DFT results

Task: estimate the PBEsol result for a (010) film of Li2Ga (about 9 Å thick) (remark: doubtful).
Answer: density of states N(E) averaged over approximately E_F ± 0.2 eV 0.442 states/eV per atom

When CoPd (alloy, Fm-3m) is measured, the ordered moment is 2 μB (for Co, neutron diffuse scattering).
Q: What does PBE+rVV10L give for CoPd in P-6m2?
A: The density of states N(E) averaged over approximately E_F ± 0.2 eV is 1.023 states/eV per atom, the mean carrier speed at the Fermi energy is 3.332 10⁵ m/s, the spin polarization ratio near the Fermi energy is -74.16 % and the largest on-site spin moment is 1.936 μ_B.

Q: What does PBE give for a (11-20) slab of PdTeSe in P3m1 (9.7 Å thick)?
A: The density of states N(E) averaged over approximately E_F ± 0.2 eV is 0.317 states/eV per atom.

Task: estimate the PBEsol result for CoAg2Cu in C2/m.
Answer: density of states N(E) averaged over approximately E_F ± 0.2 eV 0.927 states/eV per atom, mean carrier speed at the Fermi energy 2.824 10⁵ m/s, spin polarization ratio near the Fermi energy -68.32 % and largest on-site spin moment 1.688 μ_B

Q: What does PBE+U give for SnCuO2 in P4mm?
A: The density of states N(E) averaged over approximately E_F ± 0.2 eV is 0.383 states/eV per atom and the mean carrier speed at the Fermi energy is 3.593 10⁵ m/s.

Task: estimate the PBEsol result for the (110) surface of ThGe2 in I41/amd (5.7 Å film).
Answer: density of states N(E) averaged over approximately E_F ± 0.2 eV 0.618 states/eV per atom

Task: estimate the PBE result for a (100) slab of TiW in Cmmm (6.3 Å thick).
Answer: density of states N(E) averaged over approximately E_F ± 0.2 eV 1.699 states/eV per atom

Task: estimate the PBE+D3(BJ) result for a sheet of MoReS4 in Pm (3 ML).
Answer: density of states N(E) averaged over approximately E_F ± 0.2 eV 0.472 states/eV per atom

Task: estimate the PBEsol result for a (001) film of TaC (about 11 Å thick, with titanium in place of the outermost tantalum).
Answer: density of states N(E) averaged over approximately E_F ± 0.2 eV 0.401 states/eV per atom

Q: What does LDA give for a (100) slab of monoclinic CoGe in C2/m (11.4 Å thick)?
A: The density of states N(E) averaged over approximately E_F ± 0.2 eV is 0.749 states/eV per atom.

Task: estimate the LDA (VWN) result for a (111) film of Fe (about 7 Å thick, with ruthenium in place of the outermost iron).
Answer: density of states N(E) averaged over approximately E_F ± 0.2 eV 1.496 states/eV per atom, spin polarization ratio near the Fermi energy 23.88 % and largest on-site spin moment 2.360 μ_B

Q: What does r²SCAN give for a (001) slab of osbornite (TiN) (4.2 Å thick)?
A: The density of states N(E) averaged over approximately E_F ± 0.2 eV is 0.545 states/eV per atom.

Task: estimate the PBE result for Ti2Ag in I4/mmm.
Answer: density of states N(E) averaged over approximately E_F ± 0.2 eV 0.717 states/eV per atom and mean carrier speed at the Fermi energy 3.308 10⁵ m/s

Q: What does WC give for a (010) slab of h-TiAl2 (18.2 Å thick)?
A: The density of states N(E) averaged over approximately E_F ± 0.2 eV is 0.469 states/eV per atom.

Q: What does PBEsol give for a (101) slab of NiIn2 in I4/mcm (6.3 Å thick) (remark: doubtful)?
A: The density of states N(E) averaged over approximately E_F ± 0.2 eV is 0.641 states/eV per atom.

Q: What does RPBE give for IrO2 in P4_2/mnm?
A: The density of states N(E) averaged over approximately E_F ± 0.2 eV is 0.508 states/eV per atom.